Calculated properties

Formula	Symmetry	System	Method	Computed band gap [eV]	experiment
Cd2ZnHgTe4	Pm	-	sX-LDA	0.91	-
In3AlP4	R3m	on the lattice of In3AlAs4	optB88-vdW	0.32	In3AlP4 (alloy, P63mc): band gap = 2.05 eV (nanostructure, 300 K, cathodoluminescence)